Task: estimate the PET-OMAD-S (machine-learned potential) result for cubic PdAg7 intermetallic (space group #225).
Answer: volume 16.3 Å³/atom

Task: estimate the HSE result for L12-ordered CoPd3.
Answer: volume 14.6 Å³/atom

Q: What does HSE give for trigonal Hf3TaAl2C2 (hafnium tantalum aluminum carbide) (space group #156)?
A: The volume is 15.9 Å³/atom.

Q: What does PBEsol+U give for hexagonal ordered SrCuSi0.5Ge0.5 (space group #187)?
A: The volume is 22.5 Å³/atom.

Q: What does MS0 give for Ti6N (space group P-31m)?
A: The volume is 15.5 Å³/atom.

Task: estimate the PET-OMAD-S (machine-learned potential) result for rhombohedral Hg1 Pb4 S2 Se3 (space group #160).
Answer: volume 34.1 Å³/atom

Q: What does r2SCAN+D3(BJ) give for monoclinic YCuSe2 (yttrium copper selenide) (space group #10)?
A: The volume is 22.6 Å³/atom.

Task: estimate the r²SCAN result for TiGeO4 (space group I-4m2).
Answer: volume 11.0 Å³/atom

Q: What does GGA-PBEsol give for orthorhombic Sr2Ni3AuZn4 intermetallic (space group #38)?
A: The volume is 17.9 Å³/atom.

Q: What does DFT-LDA give for trigonal Cl1 Ir1 S1 (space group #156)?
A: The volume is 18.5 Å³/atom.

Task: estimate the vdW-DF2 result for orthorhombic C1 Mo2 Si1 (space group #44).
Answer: volume 12.9 Å³/atom

Task: estimate the optB88-vdW result for tetragonal As1 Cd2 I1 (space group #122).
Answer: volume 35.2 Å³/atom

Q: What does DFT-LDA give for AlRhF6 (space group R-3)?
A: The volume is 10.5 Å³/atom.

Q: What does r2SCAN+SOC give for orthorhombic Rb2LiBi intermetallic (space group #63) (+2% (001) biaxial strain)?
A: The volume is 42.7 Å³/atom.

Task: estimate the HSE result for rock salt tantalum carbide (space group #225).
Answer: volume 11.0 Å³/atom
Measurements on TaC (Fm-3m) find a volume of 11.04 Å³/atom (diffraction).

Q: What does HSE give for tetragonal C4 N2 Ta3 Ti3 (space group #99)?
A: The volume is 10.3 Å³/atom.